| Compound | Space group | System | experiment | Method | Remark | Result |
|---|---|---|---|---|---|---|
| AgInPCl | #187 | 4 GPa | - | rVV10 | - | mean density of states in a window of roughly ±0.2 eV centred on E_F 0.482 states/eV per atom; avg. Fermi velocity v_F 5.577 10⁵ m/s |
| SnSiS | #129 | 6 GPa | - | rSCAN | - | mean density of states in a window of roughly ±0.2 eV centred on E_F 0.200 states/eV per atom |
| K₂VBiO₆ | #123 | 4 GPa | - | WC | doubtful | mean density of states in a window of roughly ±0.2 eV centred on E_F 0.325 states/eV per atom |
| AgNiAl | R3m | - | - | r²SCAN | - | mean density of states in a window of roughly ±0.2 eV centred on E_F 0.470 states/eV per atom; avg. Fermi velocity v_F 5.394 10⁵ m/s |
| ScMoGa₂ | #25 | ε_biax = +2% in the (001) plane | - | GGA-PBEsol | - | mean density of states in a window of roughly ±0.2 eV centred on E_F 0.698 states/eV per atom; avg. Fermi velocity v_F 3.144 10⁵ m/s; total energy per atom referenced to zero strain 8.798 meV atom⁻¹; half-trace of the in-plane stress tensor (compression negative) 4.217 GPa |
| TaVW₂ | #10 | - | - | optB86b-vdW | - | mean density of states in a window of roughly ±0.2 eV centred on E_F 0.822 states/eV per atom |
| RbRu₂Ge₂ | #70 | ε_biax = +1% in the (100) plane | - | GGA-PBE | doubtful | mean density of states in a window of roughly ±0.2 eV centred on E_F 0.523 states/eV per atom |
| rock-salt YAs | Fm-3m | - | - | r²SCAN | - | mean density of states in a window of roughly ±0.2 eV centred on E_F 0.077 states/eV per atom; shear modulus (VRH average) 57.38 GPa; polycrystalline Young's modulus (Hill) 139.4 GPa; elastic stiffness constant C11 189.5 GPa; elastic stiffness constant C12 27.29 GPa; elastic stiffness constant C44 45.38 GPa |
| HfMoCN | P3m1 | - | - | rSCAN | - | mean density of states in a window of roughly ±0.2 eV centred on E_F 0.356 states/eV per atom; avg. Fermi velocity v_F 3.582 10⁵ m/s |
| SiC | P-6m2 | - | - | WC | - | mean density of states in a window of roughly ±0.2 eV centred on E_F 0.277 states/eV per atom; avg. Fermi velocity v_F 10.91 10⁵ m/s |
| rhombohedral LaFeO₃ | - | - | LaFeO3 (orthorhombic perovskite, Pnma): ordered moment 4.6 μB (for Fe) | GGA-PBE | - | mean density of states in a window of roughly ±0.2 eV centred on E_F 0.543 states/eV per atom; maximum spin magnetic moment on a single atom 2.692 μB |
| ZrSi | #65 | - | - | LDA | - | mean density of states in a window of roughly ±0.2 eV centred on E_F 0.462 states/eV per atom |
| Pd₅ZnSe | #123 | - | - | GGA-PBEsol | - | mean density of states in a window of roughly ±0.2 eV centred on E_F 0.250 states/eV per atom |
| PdGe₂ | #140 | - | - | GGA-PBEsol | - | mean density of states in a window of roughly ±0.2 eV centred on E_F 0.405 states/eV per atom; melting point 552.2 K |
| Y2PtZn | P4/mmm | +1% biaxial strain in the (001) plane | - | r²SCAN | - | mean density of states in a window of roughly ±0.2 eV centred on E_F 0.540 states/eV per atom; avg. Fermi velocity v_F 5.308 10⁵ m/s; total energy per atom referenced to zero strain 1.931 meV atom⁻¹; half-trace of the in-plane stress tensor (compression negative) 1.543 GPa |
| LaInN₂ | #123 | 12 GPa | - | r2SCAN+rVV10 | - | mean density of states in a window of roughly ±0.2 eV centred on E_F 0.178 states/eV per atom |
| Sn₃C₃Si₂ | #156 | - | - | PBEsol+SOC | - | mean density of states in a window of roughly ±0.2 eV centred on E_F 0.216 states/eV per atom |
| IrCo2PtSi4 | Pm | on the lattice of IrCo2NiSi4 | - | LDA | - | mean density of states in a window of roughly ±0.2 eV centred on E_F 0.325 states/eV per atom |
| InAs | #59 | - | - | PBE+D3(BJ) | - | mean density of states in a window of roughly ±0.2 eV centred on E_F 0.359 states/eV per atom |
| NiB | #63 | +1.5% strain applied along the [001] axis | - | WC | - | mean density of states in a window of roughly ±0.2 eV centred on E_F 0.283 states/eV per atom; avg. Fermi velocity v_F 4.868 10⁵ m/s |
| ordered PdSn₀.₅Ge₀.₅ | #31 | -3% strain applied along the [100] axis | - | TPSS | - | mean density of states in a window of roughly ±0.2 eV centred on E_F 0.250 states/eV per atom |
| ZrSi₃C₂Ge₂ | #156 | 4 GPa | - | r2SCAN+rVV10 | - | mean density of states in a window of roughly ±0.2 eV centred on E_F 0.266 states/eV per atom |
| PbGa₂H₂ | #164 | - | - | WC | - | mean density of states in a window of roughly ±0.2 eV centred on E_F 0.175 states/eV per atom |
| WRu | P4/mmm | - | - | RPBE | - | mean density of states in a window of roughly ±0.2 eV centred on E_F 1.035 states/eV per atom; avg. Fermi velocity v_F 5.680 10⁵ m/s |
| Hf2MoN3 | P-3m1 | on the lattice of Ti2MoN3 | - | r²SCAN | - | mean density of states in a window of roughly ±0.2 eV centred on E_F 0.345 states/eV per atom |
| LuFeTe₃ | #221 | same cell size and shape as LaFeTe₃ | - | GGA-PBE | - | mean density of states in a window of roughly ±0.2 eV centred on E_F 1.276 states/eV per atom; spin polarization near the Fermi level -49.65 %; maximum spin magnetic moment on a single atom 2.435 μB |
| MoReSe₄ | - | nanosheet, uniaxial strain of +2.25% parallel to the shortest primitive vector, no Poisson relaxation | - | WC | - | mean density of states in a window of roughly ±0.2 eV centred on E_F 0.566 states/eV per atom |
| MnFe2Co2 | Fmmm | +2.25% biaxial strain in the (001) plane, other dimensions held | - | GGA-PBE | - | mean density of states in a window of roughly ±0.2 eV centred on E_F 1.007 states/eV per atom; spin polarization near the Fermi level 7.39 %; maximum spin magnetic moment on a single atom 2.533 μB |
| Zr₂AgC | #194 | under biaxial strain of +1% in the (0001) plane, other dimensions fixed | - | GGA-PBEsol | - | mean density of states in a window of roughly ±0.2 eV centred on E_F 0.859 states/eV per atom; total energy per atom referenced to zero strain 3.225 meV atom⁻¹; half-trace of the in-plane stress tensor (compression negative) 3.033 GPa |
| B2 NiAl | Pm-3m | +0.8% biaxial strain in the (110) plane | - | GGA-PBE | - | mean density of states in a window of roughly ±0.2 eV centred on E_F 0.419 states/eV per atom; avg. Fermi velocity v_F 7.273 10⁵ m/s; total energy per atom referenced to zero strain 1.484 meV atom⁻¹; half-trace of the in-plane stress tensor (compression negative) 2.389 GPa |
| Ir₂GaPb | #187 | - | - | GGA-PBEsol | doubtful | mean density of states in a window of roughly ±0.2 eV centred on E_F 0.399 states/eV per atom |
| ordered Ti₀.₅Hf₀.₅Si₂ | #22 | same cell size and shape as TiTaSi₄ | - | GGA-PBE | - | mean density of states in a window of roughly ±0.2 eV centred on E_F 0.331 states/eV per atom |